{"compound": "ordered In0.5Ga0.5P", "space_group": "P3m1", "system": "uniaxial [1-100] strain of -0.75%", "expt.": "unstrained In0.5Ga0.5P (alloy, F-43m): band gap = 1.9 eV (298 K, direct, random alloy (disordered Ga/In))", "method": "DSH", "computed minimum vertical band gap [eV]": 1.537}
{"compound": "AlB5P5As", "space_group": "Pm", "system": "+2% uniaxial strain along [010], other dimensions held", "method": "HSE06", "computed minimum vertical band gap [eV]": 0.953}
{"compound": "CaMg2H6", "space_group": "P4/mmm", "system": "+2.4% biaxial strain in the (110) plane", "method": "r2SCAN+D3(BJ)-ATM", "computed minimum vertical band gap [eV]": 2.884}
{"compound": "Sc2InAl2N5", "space_group": "R-3m", "system": "at 8 GPa", "method": "HSE06", "computed minimum vertical band gap [eV]": 2.849}
{"compound": "Ga3PAsSb", "space_group": "Imm2", "system": "on the lattice of Al3PAsSb", "method": "r²SCAN", "computed minimum vertical band gap [eV]": 0.598}
{"compound": "OsP4Si4", "space_group": "P1", "method": "r²SCAN", "computed minimum vertical band gap [eV]": 2.070}
{"compound": "InTaO4", "space_group": "C2/m", "system": "+0.75% uniaxial strain along [010]", "method": "HSE06", "computed minimum vertical band gap [eV]": 5.733, "strain-induced change in total energy [meV/atom]": 0.586, "uniaxial stress (+ tensile, − compressive) [GPa]": 1.754}
{"compound": "InGaO3 (indium gallium oxide)", "space_group": "R3c", "system": "(0001) biaxial strain, ε = +1.5%", "expt.": "unstrained InGaO3 (β-Ga2O3 type, C2/m): band gap = 3.3 eV (approximate)", "method": "HSE06", "computed minimum vertical band gap [eV]": 3.319}
{"compound": "HgSTe4Zn4", "space_group": "R3m", "method": "HSE06", "computed minimum vertical band gap [eV]": 0.702}
{"compound": "Cs2Ti2O5", "space_group": "C2/m", "method": "r²SCAN", "computed minimum vertical band gap [eV]": 3.925}
{"compound": "S2SeZn3", "space_group": "R3m", "method": "HSE06", "computed minimum vertical band gap [eV]": 2.749}
{"compound": "GeS2", "space_group": "I-42d", "system": "under biaxial strain of +3% in the (001) plane, other dimensions fixed", "method": "HISS", "computed minimum vertical band gap [eV]": 4.546, "strain-induced change in total energy [meV/atom]": 5.746, "mean in-plane normal stress in the tension-positive convention [GPa]": 1.197}
{"compound": "GaO4P", "space_group": "I-4", "expt.": "GaO4P (P3121): band gap = 7.1 eV", "method": "DSH", "computed minimum vertical band gap [eV]": 10.03}
{"compound": "RbSbTe2", "space_group": "R3m", "method": "PBEsol", "computed minimum vertical band gap [eV]": 1.183}
{"compound": "TiPt2S3Se3", "space_group": "Cm", "system": "-0.75% biaxial strain in the (001) plane", "method": "r2SCAN+D3(BJ)-ATM", "computed minimum vertical band gap [eV]": 0.714}
{"compound": "Ag2GaBS4", "space_group": "I-4", "method": "evGW0@PBEsol", "computed minimum vertical band gap [eV]": 2.778}
{"compound": "CaIn2O4 (calcium indium oxide)", "space_group": "Cmcm", "expt.": "CaIn2O4 (orthorhombic, Pnma): band gap = 3.88 eV (powder, diffuse reflectance)", "method": "r2SCANh", "computed minimum vertical band gap [eV]": 3.286}
{"compound": "Li2S2Se2SiZn", "space_group": "C2", "method": "DSH", "computed minimum vertical band gap [eV]": 4.711}
{"compound": "NaLiAu2F8", "space_group": "C2/m", "system": "+2.4% biaxial strain in the (001) plane", "method": "GW (G0W0@r2SCAN)", "computed minimum vertical band gap [eV]": 6.743}
{"compound": "Rb2AuBr (rubidium gold bromide)", "space_group": "R-3m", "system": "cell parameters taken from Rb2AuCl", "method": "LDA", "computed minimum vertical band gap [eV]": 2.944}
{"compound": "RbAgTl2BrCl3", "space_group": "Pm", "system": "on the lattice of RbKTl2BrCl3", "method": "HSE06", "computed minimum vertical band gap [eV]": 3.709}
{"compound": "Cu2GeS2Te", "space_group": "Imm2", "system": "uniaxial [010] strain of -2%", "method": "HSE12s", "computed minimum vertical band gap [eV]": 1.516}
{"compound": "C6HfSi5", "space_group": "R3", "system": "(0001) biaxial strain, ε = -1.5%", "method": "r2SCAN+D3(BJ)", "computed minimum vertical band gap [eV]": 2.433}
{"compound": "Hf2SnS3Se3", "space_group": "P3m1", "system": "+1.5% biaxial strain in the (0001) plane", "method": "B3LYP+SOC", "computed minimum vertical band gap [eV]": 1.847}